Calculated properties

| formula | space group | system | theory | result | expt. |
|---|---|---|---|---|---|
| beta-Nb2C | P-31m | - | DFT-r2SCAN | formation energy -0.57 eV/atom | Nb2C (phase not stated): formation enthalpy = -186.3 kJ/mol (298 K) |
| K2SiN2 | Ibam | - | DFT-r2SCAN | bulk modulus 47 GPa | - |
| ZrMoGe | Pnma | - | a calculation of the electrons' pair interaction (RPA screening on LDA's bands, with Morel-Anderson retardation) | Coulomb repulsion μ* for phonons of 25 meV 0.09 | - |
| CaHfPt2 | P4/mmm | - | DFT-r2SCAN | formation energy -1.10 eV/atom | - |
| Bi2Se2S | Pnma | - | AMSET without the carriers' screening of phonons (r²SCAN's bands fitted to HSE06's, with spin-orbit coupling) | share of polar phonons in the pure crystal's scattering of electrons at 600 K 96 %; ratio of the best axis's peak power factor with electrons at 600 K by AMSET to the worst axis's at that doping 2.2; peak power factor with electrons at 600 K by AMSET along the best axis 6.9 μW/(cm K²); conductivity with 10¹⁹ electrons per cm³ at 600 K by AMSET 22 S/cm; mobility with 10¹⁹ electrons per cm³ at 600 K by AMSET 14 cm²/(V s) | - |
| CuV(PO4)2 | P-1 | - | r²SCAN+U | shear modulus 53 GPa; Young's modulus 130 GPa | - |
| CaZn2P2 | P-3m1 | - | Boltzmann equation in r²SCAN+rVV10 | share of the lattice thermal conductivity that is tunnelling between modes at 300 K by the Boltzmann equation in r2SCAN 2.00 %; ratio of the best direction's lattice thermal conductivity to the worst's at 300 K by the Boltzmann equation in r2SCAN 1.51; lattice thermal conductivity in its worst direction at 300 K by the Boltzmann equation in r2SCAN 5.30 W/(m K); mean width of the phonons, as a share of their frequency, at 300 K by the Boltzmann equation in r2SCAN 2.20 %; mean lattice thermal conductivity in r2SCAN with dispersion forces at 300 K 7.09 W/(m K) | thermal conductivity = 3.3 W/(m K) (295 K, experimental lattice thermal conductivity) |
| orthorhombic GdVO3 | - | - | Meep, on r²SCAN+U with the gap of HSE06 | wire-grid extinction ratio at 193 nm 15.4 dB; wire-grid transmittance at 193 nm 35 % | - |
| MgAl2GeN4 | I-42m | - | evGW0 | calculated band gap 5.52 eV | - |
| gadolinium disulfide | P2_1/c | - | DFT-r2SCAN | shear modulus 46 GPa; Young's modulus 117 GPa | - |
| Cu2CdSiTe2Se2 | Fmm2 | (113) surface | DFT-r2SCAN | surface energy 0.37 J/m2 | - |
| HfMn3 | I4mm | - | DFT-r2SCAN | bulk modulus 83 GPa | - |
| Sc4O | Cmce | - | r²SCAN+rVV10, from the optical spectrum | plasma energy of the free electrons 2.21 eV | - |
| Sc3SiTe2 | R-3m | - | Meep, on r²SCAN | wire-grid extinction ratio at 365 nm 22.3 dB; wire-grid transmittance at 365 nm 67 % | - |
| Ni2Zn3Si | Fd-3m | - | isotropic Eliashberg theory in r²SCAN | superconducting temperature by isotropic Eliashberg theory in r2SCAN, with any correction for spin-orbit coupling 0.0 K | - |
| terbium scandate | Pnma | - | DFT-r2SCAN | bulk modulus 181 GPa | - |
| strontium copper tellurate | I4/m | start: r²SCAN | spin-polarised G0W0@r²SCAN (with r²SCAN+U's spin-orbit coupling added) | band gap by G0W0 from r2SCAN with spin-orbit coupling 2.46 eV; splitting of the conduction edge between the spins by G0W0 from r2SCAN with spin-orbit coupling 0.00 eV; margin from the conduction edge up to the lowest empty d level by G0W0 from r2SCAN with spin-orbit coupling 0.00 eV | - |
| Mg2HgS3 | Fdd2 | - | r²SCAN+rVV10 | volume 23.4 Å³/atom | - |
| trigonal BaSi2 | P-3m1 | - | DFT-r2SCAN | bulk modulus 55 GPa | BaSi2 (Pnma): bulk modulus = 27.94 GPa (powder, high-pressure X-ray diffraction) |
| CuBe2GaSe4 | I-4 | - | DFT-HSE06 | volume 19.4 Å³/atom | - |
| strontium magnesium tungstate | C2/m | - | DFT-r2SCAN | volume 12.4 Å³/atom | - |
| Ti3B4 | Immm | - | r²SCAN, from the Fermi surface | mean plasma frequency 4.02 eV | - |
| AlTe | R-3m | - | a calculation of effective masses (r²SCAN on HSE06+D3's structure, without spin-orbit coupling) | holes' distance to the next band at their edge 1.44 eV | - |
| Cd2In2O5 | R3m | - | DFT-r2SCAN | volume 14.7 Å³/atom | - |